Calculated properties

GaAlP2 (P3m1), at 0.5 GPa by GGA-PBEsol → static dielectric constant 12
Sc2O3 (R-3c) by HSE06 hybrid DFT → calculated band gap 6.0 eV [observed: Sc2O3 (Ia-3): band gap = 6.3 eV]